Calculations on ordered Mg0.5Zn0.5O (space group R-3m, #166) with PBE+D3 yield a volume of 9.7 Å³/atom.
Calculations on Zr2TiSiO8 (space group I-4, #82) with MACE-MPA-0+D3(BJ) (machine-learned potential) yield a volume of 10.6 Å³/atom.
Calculations on Sn2Ge3Si7 (space group Cm, #8) (+1.5% uniaxial strain along [001]) with GFN1-xTB (tight binding) yield a volume of 24.1 Å³/atom.
Calculations on Ga2AlAs3 (space group P3m1, #156) (-1.2% biaxial strain in the (0001) plane) with GGA-PBEsol yield a volume of 22.3 Å³/atom.
With GGA-PBEsol, we obtain for ordered PtNiGe0.5Si1.5 (space group Pm, #6) a volume of 13.7 Å³/atom.
Calculations on In2NAs (space group P3m1, #156) with GGA-PBEsol yield a volume of 21.3 Å³/atom.
Calculations on TiOS (space group Cmmm, #65) with PET-OMAD-S (machine-learned potential) yield a volume of 14.0 Å³/atom.
With GGA-PBE, we obtain for AlN (aluminium nitride) a volume of 10.6 Å³/atom. Measurements on it find a volume of 10.43 Å³/atom (diffraction).